First-principles data

Crystal & Space group & System & Theory & Remark & Result & measured \\
\hline
ScMnCo & Amm2 & +1% biaxial strain in the (100) plane & DFT (PBE) & doubtful & first-shell Mn bond distance (max.) 2.541 Å; out-of-plane strain normal to (100) -0.598 % & - \\
zinc-blende mercury telluride & - & - & r2SCAN meta-GGA & - & volume 36 Å3/atom & volume 33.70 Å³/atom (diffraction) \\
TaAlPb$_{2}$O$_{6}$ & P4/mmm, tetragonal & - & DFT (PBE) & - & volume 13 Å3/atom & - \\
Ga$_{2}$In$_{3}$As$_{2}$Sb$_{3}$ & Cm, monoclinic & - & SevenNet-l3i5 (machine-learned potential) & - & compression modulus 42 GPa & - \\